According to r2SCAN+U, VO2 (Pbca) has a bulk modulus B_0 of 215 GPa. When VO2 (monoclinic M1, P21/c) is measured, the bulk modulus is 213 GPa (300 K, high-pressure powder XRD).
According to HSE06, the barium cadmium lead phosphide BaCdPbP2 (R-3m) has a calculated band gap E_g of 0.48 eV.
At the r2SCAN level, the (110) surface of Be3V2O8 (P-4) (remark: may be polar) shows a surface energy σ of 1.58 J/m^2.
At the r2SCAN level, the Ca-Mg-Zn compound Ca2Mg2Zn15 (R-3m) shows an E_form of -0.20 eV per atom.
At the r2SCAN+U+rVV10 level, the tantalum vanadium oxide TaVO5 (Pnma) shows an ε_s of 26.8.
According to r2SCAN, the Sc-Mn-Ni compound ScMnNi2 (P4/mmm) has a V/N of 13.8 Å³ per atom.
At the r2SCAN+rVV10 level, KMgBO3 (P213) shows a density of 2.60 g/cm³, a ΔE vs. competing phases of 7 meV per atom and a cohesive energy (E_coh) of 5.60 eV per atom. When KMgBO3 (P213) is measured, the density is 2.543 g/cm³ (powder, X-ray density, X-ray diffraction).
At the r2SCAN+rVV10 level, Li2MgCd4SiTe8 (I-4m2) shows a calculated band gap E_g of 0.59 eV.
According to r2SCAN, boron oxide (I213) has a modulus of rigidity (G) of 1 GPa and an elastic modulus (E) of 1 GPa. In experiments on B2O3 (amorphous), the shear modulus is 7 GPa and the Young's modulus is 17 GPa.
At the r2SCAN level, the Hf-Mn-Fe-Co compound HfMnFe2Co4 (I4/mmm) shows a site magnetic moment (max.) of 3.49 Bohr magnetons, a saturation magnetisation μ_0M_s of 1.72 T, an abs(P(E_F)) of 79 % and a magnetic energy difference ΔE = E_other − E_FM (lowest-energy other order) of 82 meV per magnetic atom.
According to r2SCAN, the sodium arsenide NaAs (Immm) has an absolute reflectance anisotropy between polarizations at 555 nm of 78 points.
According to r2SCAN, without spin-orbit coupling, over all directions, the zinc vanadium sulfide ZnV4S8 (F-43m) has an electron effective mass of 0.77 m0.
At the r2SCAN level, Ti2Nb3Co4CuGe5 (I-4m2) shows an E_form of -0.51 eV per atom.
According to PBEsol, tricopper silicide (Pm-3m) has a V/N of 11.5 Å³ per atom.
According to Boltzmann equation in r2SCAN+rVV10, Ba11InSb2As7 (Iba2) has a wave-like tunneling fraction of the lattice thermal conductivity at 300 K from r2SCAN with van der Waals corrections of 42 % and a mean relative phonon linewidth at 300 K (dispersion-corrected r2SCAN) of 3.4 %.
According to HSE06, Zn2GeSe4 (I-42m) has a calculated E_g (direct) of 2.53 eV.
According to Boltzmann equation in r2SCAN, Mn3GeO8 (Cmmm) (temperature: 300) has a mean relative phonon linewidth at 300 K (BTE, r2SCAN) of 0.76 % and an off-diagonal fraction κ_OD/κ_L at 300 K (BTE, r2SCAN) of 0.97 %.
At the r2SCAN level, KCaCrO4F (Pna21) shows a density of 2.41 g/cm³, a ΔE vs. competing phases of 51 meV per atom and a cohesive energy (E_coh) of 4.97 eV per atom.
According to Boltzmann equation in the hybrid HSE06, MgSnVO3F3 (P21/c) has a relative coherence contribution to the lattice thermal conductivity at 300 K (BTE, HSE06) of 8.47 % and a mean relative phonon linewidth at 300 K (HSE06) of 1.2 %.
According to r2SCAN, Lu2CrO6 (P42/nnm) has a bulk modulus B_0 of 145 GPa.
According to r2SCAN, CuIn5S8 thiospinel has a density of 4.81 g/cm³, a ΔE vs. competing phases of -7 meV per atom and a cohesive energy (E_coh) of 3.56 eV per atom. As measured, Cu0.5In2.5S4 (alloy, spinel, Fd-3m) has a density of 4.85 g/cm³ (X-ray density).
According to r2SCAN, GaAl2C (P-3m1) has a density of 3.66 g/cm³, a ΔE vs. competing phases of 93 meV per atom, a cohesive energy (E_coh) of 4.44 eV per atom and a DOS at the Fermi level of 0.13 per eV per atom.
According to r2SCAN, Sc2NF2 (P-3m1) has a lowest plasma energy ħω_p over all polarisations of 0.37 eV, an intermediate principal plasma energy normalized to the largest of 1, a flat-surface solar absorptance of 48 %, a T_vis (daylight, 10 nm thick film) of 73 %, a plasmonic FOM (−Re ε/Im ε) at 633 nm of 0.00 and a R(633 nm) of 59 %.
At the Boltzmann equation in r2SCAN+rVV10 level, the thallium indium gallium telluride Tl2InGaTe4 (I-42m) (temperature: 300) shows a r2SCAN BTE lattice thermal conductivity at 300 K, averaged over x, y and z of 0.45 W/m-K, a lattice contribution to the thermal conductivity along the least conducting axis at 300 K, calculated by solving the BTE with the r²SCAN functional of 0.27 W/m-K, a max-to-min anisotropy ratio of the phonon thermal conductivity at 300 K from r²SCAN BTE calculations of 2.93, a mean relative phonon linewidth at 300 K (BTE, r2SCAN) of 6.84 % and an off-diagonal fraction κ_OD/κ_L at 300 K (BTE, r2SCAN) of 16.42 %.
According to r2SCAN, Co2GaAs (Pmm2) (spin-orbit: if heavy) has a r2SCAN square-wire resistivity ρ (w = 8 nm, T = 300 K, any SOC correction included) of 4.4 micro-ohm cm.
According to r2SCAN, a (110)-oriented surface of gallium niobium oxide Ga2Nb4O13 (C2/m) has a surface energy σ of 0.77 J/m^2.
At the r2SCAN level, a (112)-oriented surface of cobalt manganese nitride CoMn4N5 (I4/m) shows a surface energy σ of 1.67 J/m^2.
At the r2SCAN+rVV10 level, NaGeS (P-3m1) shows a modulus of rigidity (G) of 14 GPa and an elastic modulus (E) of 38 GPa.
At the r2SCAN+U level, Ca8Cr3IrV4O24 (P-1) (remark: the magnetic order is undecided) shows a magnetic moment of 0.07 μB per atom.
According to r2SCAN+U, Cu2Ta4O11 (Cc) has an E_form of -2.69 eV per atom.
According to r2SCAN, the La-Lu-Pd compound La3Lu5Pd4 (P4/mmm) has an E_form of -0.60 eV per atom.
According to r2SCAN's bands fitted to HSE06's (with spin-orbit coupling), SnSe2 (Fd-3m) (temperature: 900, bands: hse06, carriers: holes, doping: 19) has an input bandgap (HSE06+SOC) of 1.01 eV.